r²SCAN predicts that LaCd3Bi3 (#8) has an atomic volume of 33 Å3/atom. GGA-PBE gives CrRhP (#189) an atomic volume of 13 Å3/atom. r²SCAN+rVV10 predicts that Gd2RuC2Br (#38) has an atomic volume of 19 Å3/atom. GGA-PBE gives La3Y2NiPb3 (P63/mcm) an atomic volume of 30 Å3/atom. r²SCAN+rVV10 gives Nb2V2O7F5 (P1) an atomic volume of 13 Å3/atom. HSE06 gives Cs2KScF6 (Fm-3m) an atomic volume of 20 Å3/atom. GGA-PBE predicts that K2LiAlF6 (#166) has an atomic volume of 13 Å3/atom. Experiment gives K2LiAlF6 (R-3m) a volume of 12.56 Å³/atom (diffraction). GGA-PBE gives CuB6S2 (C2/m) an atomic volume of 11 Å3/atom. GGA-PBE gives CuAu-ordered CuInTe2 (#115) an atomic volume of 31 Å3/atom. In the lab, CuInTe2 (I-42d) shows a volume of 29.33 Å³/atom (diffraction). r²SCAN predicts that Cr2NiB2 (#71) (no spin) has an atomic volume of 9 Å3/atom. r²SCAN gives U2Ti3Si4 (#14) an atomic volume of 18 Å3/atom. In experiments on it, the volume is 17.27 Å³/atom (diffraction). r²SCAN+rVV10 gives AgZr3Te6 (R-3) an atomic volume of 29 Å3/atom. r²SCAN predicts that CsTl3F4 (#160) has an atomic volume of 25 Å3/atom. GGA-PBE predicts that Ba6Nb2O11 (#1) has an atomic volume of 18 Å3/atom. r²SCAN+U gives Ra4FeO5 (Cmcm) an atomic volume of 22 Å3/atom. r²SCAN predicts that Y2NiCrO6 (P21/c) has an atomic volume of 11 Å3/atom.